Calculated properties

Calculations on ordered Hg0.2Cd0.8S (No. 82) with HSE06 yield a computed least direct gap of 1.77 eV.
Calculations on the (001) surface of Mg3Ag7Hg2 (P4/mmm) with r2SCAN yield a surface energy of 0.85 J/m2.
With r2SCAN, we obtain for MnS6Ti2 (No. 12) a volume of 20.4 Å³/atom.
With r2SCAN, we obtain for N6Ti4Y (No. 63) a formation energy of -1.83 eV/atom.
Calculations on Mo3Ni2O8 (No. 186) with HSE06 yield a net magnetic moment of 0.00 μB/atom.
With r2SCAN, we obtain for a monoclinic Ga2S3(010) slab an ionization energy of 6.32 eV.
Calculations on ilmenite-type MnO3Sn (No. 148) with a test of r2SCAN's magnetic order (no splitting calculated) (remark: not an altermagnet) yield a mean altermagnetic splitting in HSE06 of 0.000 eV.
Calculations on a CRe2(0001) slab (No. 194) with r2SCAN yield a surface energy of 3.69 J/m2.
With r2SCAN, we obtain for a Ge2Os2Th(001) slab (No. 139) a work function of 2.81 eV.
Calculations on Al2C2Nb3Ti (No. 156) with r2SCAN yield a density of 5.84 g/cm³, an energy above competing phases of 5 meV/atom and a states at Fermi level of 0.38 per eV per atom.
Calculations on Cu3O5Sr2 (No. 65) with r2SCAN yield a shear modulus of 58 GPa and a Young's modulus of 149 GPa.
With r2SCAN, we obtain for Mn3Co4Ge (R-3m) a largest atomic moment of 3.12 μB, a magnetisation of 1.65 T, a size of the spin polarisation at Fermi level of 96 % and a lead of parallel spins over the best other order of 13 meV per magnetic atom.
Calculations on a Fe7Mn6(10-14) slab (No. 166) with r2SCAN yield a work function of 4.13 eV.
Calculations on BaN2 (No. 15) with r2SCAN yield a bulk modulus of 56 GPa.
Calculations on INaO3 (No. 160) with r2SCAN yield a formation energy of -0.86 eV/atom. When INaO3 (Pnma) is measured, the formation enthalpy is -481.8 kJ/mol (298.15 K, National Bureau of Standards evaluation of thermochemical measurements).
With r2SCAN, we obtain for the (10-13) surface of EuZnSi (P63/mmc) a work function of 3.23 eV.
Calculations on O13Sb6 (No. 8) with HSE06 yield a computed least direct gap of 3.32 eV.
With rev-vdW-DF2, we obtain for AlAsSe3 (No. 36) a net magnetic moment of 0.00 μB/atom.
Calculations on Mg2ScSbO6 (R3) with AFQMC on the volume (with the RPA's size correction) yield a volume by AFQMC of 11.07 Å³ per atom, a correction by AFQMC to the volume of 0.2 % and a bulk modulus by AFQMC of 152.6 GPa.
With the RPA on a second structure type (on r2SCAN's orbitals), we obtain for half-Heusler RhSbZr a relative energy of the ZrBeSi-type form by the RPA of 294 meV per atom and an absolute RPA energy difference from the ZrBeSi-type form of 294 meV per atom.
Calculations on an O3ScY(112) slab (No. 62) with r2SCAN yield an ionization energy of 6.41 eV.
With r2SCAN+U+rVV10, we obtain for lepidocrocite (FeHO2) (No. 63) a formation energy of -1.43 eV/atom. When FeHO2 (Cmcm) is measured, the formation enthalpy is -549.6 kJ/mol (powder, 298.15 K, acid-solution calorimetry).
With HSE06, we obtain for ordered PtSe0.5S0.5 (No. 115) a net magnetic moment of 0.00 μB/atom.
Calculations on Ti3VGa2N2 (P3m1) with r2SCAN yield a bulk modulus of 170 GPa.
With r2SCAN, we obtain for KNO3Si2 (No. 182) a formation energy of -2.40 eV/atom.
With r2SCAN, we obtain for an OZn2Zr4(20-1) slab (No. 12) a surface energy of 1.59 J/m2.
With r2SCAN, we obtain for zinc-blende HgSe (F-43m) a bulk modulus of 50 GPa. Experimentally, HgSe (F-43m) has a bulk modulus of 50 GPa (zincblende).
Calculations on cubic Mg3N2 with r2SCAN yield a formation energy of -0.92 eV/atom. As measured, it has a formation enthalpy of -461.2 kJ/mol, or -0.956 eV/atom (298 K).
With r2SCAN+rVV10, we obtain for an ordered Ga0.75Al0.25Sb(310) slab (No. 215) a surface energy of 0.78 J/m2.
Calculations on CaGeO5Zr (No. 2) with r2SCAN yield a density of 4.43 g/cm³, an energy above competing phases of 13 meV/atom and a cohesive energy of 6.18 eV/atom.
With r2SCAN, we obtain for Mn5Fe (Cmmm) a density of 6.77 g/cm³, an energy above competing phases of 35 meV/atom, a cohesive energy of 3.43 eV/atom and a states at Fermi level of 0.50 per eV per atom.
Calculations on LiBeAs (P4/nmm) with derived from r2SCAN and from AFQMC on cohesion (with the RPA's size correction) yield a cohesive energy by AFQMC per volume of 0.228 eV/Å³.